Simulation summary

r²SCAN predicts that Co₂La₃B₂N₃ (I4/mmm, No. 139) has a shear modulus of 74.3 GPa, a Young's modulus of 193 GPa, a Poisson ratio of 0.30, a density of 7.14 g/cm³, a hydrostatic bulk modulus of 161 GPa and a universal anisotropy index of 0.25.

r2SCAN+rVV10 predicts that C22H36F8I2N2O2 (P-1) has a nearest neighbours (C–H) of 1.09 Å, a nearest neighbours (O–N) of 1.28 Å, a nearest neighbours (C–F) of 1.35 Å, a nearest neighbours (C–N) of 1.50 Å and a nearest neighbours (C–I) of 2.18 Å.

r2SCAN shifted to the HSE06 gap + SOC predicts that NiFr₂Po₂ (Immm, No. 71) has a refractive index at long wavelengths of 2.83, an electronic permittivity of 8.02, a refractive index at 589 nm of 3.44, a birefringence at long wavelengths of 0.910, a birefringence at 589 nm of 1.880 and an onset of direct absorption at 1 per μm of 1.40 eV.

r²SCAN predicts that Pd₂₀U₃Si₆ (Fm3̄m, No. 225) has a largest spin moment within a sphere of 2.34 μB. As measured, Pd20U3Si6 (Fm-3m) has an ordered moment of 1.83 μB (for U, on the 8c site, which has the larger moment, at 6 K, by neutron diffraction, on a single crystal).

r²SCAN gives Ac₂InS₅H (Cmc2₁, No. 36) a quadrupole coupling size (H) of 0.150 MHz and a highest NQR line (H) of 0.113 MHz.

HSE gives CrNaSeS (R3m, No. 160) a computed least direct gap of 2.39 eV.

r²SCAN gives PdMgSr (P6̄2m, No. 189) a quadrupole coupling size (Mg) of 3.19 MHz and a highest NQR line (Mg) of 0.895 MHz.

r²SCAN predicts that Pd₁₄MnTe (Amm2, No. 38) has a magnetisation of 0.081 T and a spin polarisation at Fermi level of -23 %.